Computed values

crystal & space group & case & method & remark & result & experimental value \\
\hline
HgAs$_2$ & P$\bar{3}$m1, #164 & - & HSE06 & - & calculated minimum direct band gap 1.43 eV; calculated band gap in the presence of spin-orbit coupling 0.51 eV & - \\
Ti$_2$Ca$_3$O$_7$ & Cmc2$_1$, #36 & - & PBE0 & - & net spin moment 0.00 μ_B/atom & - \\
Co$_6$Nb$_3$Ta$_4$ & R$\bar{3}$m, #166 & - & r2SCAN & - & bulk modulus 185 GPa & - \\
Rh$_3$B & Cmcm, #63 & - & r2SCAN & - & bulk modulus 249 GPa & - \\
HfSeI & Pmmn, #59 & - & r2SCAN & - & bulk modulus 22 GPa & - \\
YBi4Te7 & P-3m1 & neutral Bi vacancy, Bi-rich & r²SCAN+rVV10 & - & formation enthalpy -1.65 eV & - \\
Nb4GaB & Cmcm & (010) surface, slab: large & RPBE & - & E$_{ad}$ of O using RPBE -2.056 eV & - \\
Pd$_3$SrO$_4$ & Pm$\bar{3}$n, #223 & - & HSE06 & - & calculated band gap 0.31 eV & band gap = 0.22 eV (cubic NaPt3O4-type, ceramic, transport measurements) \\
Pd$_4$La$_3$(41$\bar{5}$0) & R$\bar{3}$, #148 & - & PBEsol & - & work function φ 3.05 eV & - \\
ordered Sn$_{0.75}$Ge$_{0.25}$Te & Pm$\bar{3}$m, #221 & - & r²SCAN+rVV10 & - & atomic volume 30.4 Å^3/atom & - \\
beta-silver bismuth selenide & - & non-spin-polarized & r²SCAN+rVV10 & - & crystal density 8.08 g/cc; atomisation energy per atom 3.11 eV/atom & AgBiSe2 (P-3m1): density = 7.95 g/cm³ (300 K, X-ray density) \\
Ta$_3$AgO$_8$ & Ibam, #72 & - & r2SCAN & - & high-frequency relative permittivity 5.79; lowest optical phonon frequency ω$_{opt}$(Γ) 54 cm⁻¹; highest zone-centre phonon wavenumber with the longitudinal-optical (LO) correction 862 cm⁻¹ & - \\
wolframite indium tantalate & P2/c, #13 & - & DD-r²SCANH with spin-orbit coupling & - & calculated band gap 6.24 eV & - \\
Nd2CoGe2 & C2/m & - & PBEsol & - & crystal density 7.88 g/cc; energy relative to the most stable decomposition products 37 meV atom⁻¹; density of states at the Fermi level 0.84 per eV per atom & - \\
AlGe & P2$_1$/c, #14 & - & r2SCAN & - & net spin moment 0.00 μ_B/atom & - \\
Y2Pt4Ga3 & Cmce & (021) surface & r2SCAN & - & E$_{surf}$ 1.29 J m⁻² & - \\
BeZnO$_2$ & Pna2$_1$, #33 & - & r²SCAN+rVV10, averaged at 300 K & - & average effective mass of holes 2.33 m0 & - \\
La3SbO7 & Cmcm & - & r²SCANh & - & atomic volume 14.9 Å^3/atom & - \\
Rh$_2$Ti$_2$Sc & I4/mmm, #139 & - & r2SCAN & - & net spin moment 0.00 μ_B/atom & - \\
half-Heusler magnesium silver antimonide & - & - & r2SCAN & - & bulk modulus 66 GPa & - \\
lithium zirconium nitride & P$\bar{3}$m1, #164 & - & r2SCAN & - & net spin moment 0.00 μ_B/atom & - \\
Sm$_3$OSF$_5$ & Pm, #6 & - & G0W0 from r²SCAN & 4f levels left out & smallest direct energy gap from single-shot GW with r²SCAN orbitals and eigenvalues 5.94 eV; smallest vertical gap minus band gap by single-shot GW on r2SCAN orbitals 0.00 eV & - \\
ordered Cs$_{0.75}$K$_{0.25}$(21$\bar{3}$1) & P6$_3$/mmc, #194 & - & r²SCAN+rVV10 & - & E$_{surf}$ 0.11 J m⁻² & - \\
SnSrLi$_2$Te$_4$ & I$\bar{4}$2m, #121 & - & r²SCANh & - & calculated band gap 1.30 eV & - \\